Simulation summary

Q: What does LDA give for BiAsTe (C2/m, no. 12) (at 1 GPa)?
A: The lowest ω_opt(Γ) (< 0 if imaginary) is -46.63 cm⁻¹.

Task: estimate the rVV10 result for TiTe₂ (P6₃mc, no. 186).
Answer: average volume per atom 28 Å³/atom
As measured, TiTe2 (P-3m1) has a volume of 26.76 Å³/atom (diffraction).

Q: What does PBEsol give for CsRbCaH₄ (I4mm, no. 107)?
A: The average volume per atom is 21 Å³/atom.

Task: estimate the PBEsol result for LaNi₂P₂ (I4/mmm, no. 139) (at 5 GPa).
Answer: average volume per atom 14 Å³/atom
As measured, LaNi2P2 (I4/mmm) at ambient pressure has a volume of 15.47 Å³/atom (diffraction).

Task: estimate the SevenNet-l3i5 (machine-learned potential) result for Tl₂SrPb₂Se₄ (C2/m, no. 12) (remark: doubtful: it relaxed to a cell whose proportions differ from the given one's by over 8%; without LO-TO splitting).
Answer: highest Γ-point phonon frequency 169 cm⁻¹

Q: What does OFR2 give for Hf₃Fe₂Ni (P4/mmm, no. 123) (uniaxial strain ∥ [100]: +1%)?
A: The average volume per atom is 15 Å³/atom.

Task: estimate the r2SCAN result for AlB3P2Sb2 (Cmm2) (at 3 GPa).
Answer: lowest ω_opt(Γ) (< 0 if imaginary) 108.7 cm⁻¹

Task: estimate the OFR2 result for Ta₃AlC (Cmcm, no. 63).
Answer: N(E) within ~0.2 eV of E_F 0.362 states/eV per atom

Task: estimate the TPSS result for MoN (P6₃/mmc, no. 194) (at 1.5 GPa).
Answer: N(E) within ~0.2 eV of E_F 0.380 states/eV per atom

Q: What does r2SCAN give for MoPt2-type WPt₂ (uniaxial strain ∥ [100]: -1.5%)?
A: The cell parameter a is 2.729 Å, the b-axis lattice constant is 3.988 Å, the lattice constant c is 8.304 Å, the calculated density is 21.09 g/cc, the mean nearest-neighbor separation is 2.716 Å and the minimum distance from W to its nearest neighbors is 2.729 Å.

Q: What does r2SCAN give for Zn₈S₇Se (P3m1, no. 156) (remark: without LO-TO splitting)?
A: The highest Γ-point phonon frequency is 340 cm⁻¹.

Q: What does rVV10 give for LiHgBr₃ (C2/m, no. 12) (under biaxial strain of +1% in the (001) plane)?
A: The theoretical band gap is 1.5 eV.

Task: estimate the SevenNet-0 (machine-learned potential) result for V₂GaC MAX phase (under biaxial strain of -1.5% in the (0001) plane) (remark: without LO-TO splitting).
Answer: highest Γ-point phonon frequency 523 cm⁻¹

Q: What does PBEsol give for Cu4MnSe4 (I-42m) (at 16 GPa) (remark: without LO-TO splitting)?
A: The highest Γ-point phonon frequency is 325 cm⁻¹.

Task: estimate the HSE06 result for Pb₂CdSnTe₄ (R3m, no. 160).
Answer: theoretical minimum vertical band gap 0.946 eV and harmonic mean of the directional hole effective masses 0.232 mₑ

Task: estimate the PET-OMAD-S+D3(BJ) (machine-learned potential) result for CdMg₂Se₂Te (Cmc2₁, no. 36) (remark: without LO-TO splitting).
Answer: highest Γ-point phonon frequency 297 cm⁻¹

Q: What does HSE06 give for AgInTeSe (P1, no. 1)?
A: The N(E) within ~0.4 eV of E_F is 0.271 states/eV per atom.

Task: estimate the r2SCAN result for Al₂Rh (C2/m, no. 12).
Answer: N(E) within ~0.2 eV of E_F 0.423 states/eV per atom, polarization-averaged intraband plasma energy 5.050 eV and ρ × λ (directional average) 11.94 10⁻¹⁶ Ω m²

Q: What does optB86b-vdW give for MgSnO₃ (C2/m, no. 12)?
A: The theoretical band gap is 2.2 eV.
Experimentally, MgSnO3 (phase not stated) has an optical gap of 3.38 eV (film, direct allowed, spray-deposited from 1:1 Mg:Sn solution, annealed at 500 C, Tauc plot).

Q: What does PBEsol give for Tl2LiIrCl6 (I4/m)?
A: The calculated density is 5.925 g/cc, the mean nearest-neighbor separation is 2.526 Å, the cell parameter a is 6.697 Å and the mean distance d_avg of the 12 nearest atoms from the Tl site is 3.456 Å.

Q: What does HSE06 give for LiNi₇ (Fm-3m, no. 225) (constrained to the PtNi₇ lattice)?
A: The net spin moment is 0.7 μ_B/atom.

Task: estimate the HSE06 result for anti-ThCr2Si2-type La₂BiO₂ (+3.38% shear, axes [001] and [100]).
Answer: lowest ω_opt(Γ) (< 0 if imaginary) 54.84 cm⁻¹

Task: estimate the r2SCAN result for Na₂GeBr₂Cl₂ (Cmmm, no. 65) (uniaxial strain ∥ [010]: +3%) (remark: without LO-TO splitting).
Answer: highest Γ-point phonon frequency 210 cm⁻¹

Q: What does PET-OMAD-S (machine-learned potential) give for YLu3Zr2P6 (Amm2) (-1.5% biaxial strain in the (010) plane)?
A: The average volume per atom is 19 Å³/atom.

Task: estimate the r2SCAN result for A15 V₃Ga (+3.6% shear, axes [110] and [001]).
Answer: theoretical band gap 0.0 eV
Measurements on unstrained V3Ga (β, Cr3Si type, Pm-3n) find a band gap of 0 eV (a metal, no gap).

Task: estimate the PBEsol result for ZnMn₄S₂Te₃ (R3m, no. 160) (constrained to the ZnCd₄S₂Te₃ lattice).
Answer: N(E) within ~0.2 eV of E_F 0.419 states/eV per atom, degree of spin polarisation around E_F -83.01 % and maximum spin magnetic moment on a single atom 4.403 Bohr magnetons

Task: estimate the PBEsol+D3(BJ) result for Mg₂PbS₃ (P-3m1, no. 164) (under biaxial strain of +2% in the (0001) plane).
Answer: average volume per atom 20 Å³/atom

Task: estimate the r2SCAN result for Ru₂Al₃ (I4/mmm, no. 139).
Answer: c-axis resistivity–mean free path product 31.81 10⁻¹⁶ Ω m²

Q: What does PBEsol give for SnSiO₄ (Cmmm, no. 65) (uniaxial strain ∥ [001]: -1%) (remark: without LO-TO splitting)?
A: The highest Γ-point phonon frequency is 829 cm⁻¹.

Q: What does PBEsol give for Mg₃Ti₂ (R-3m, no. 166)?
A: The bulk modulus K is 61 GPa.

Q: What does PBEsol give for TaCuAg (P4/nmm)?
A: The average volume per atom is 15 Å³/atom.

Q: What does HSE06+D3(BJ) give for rhombohedral WS₂ (at 1.5 GPa)?
A: The theoretical band gap is 1.4 eV.
Experiment gives WS2 (3R, R3m) at ambient pressure an optical gap of 2.07 eV.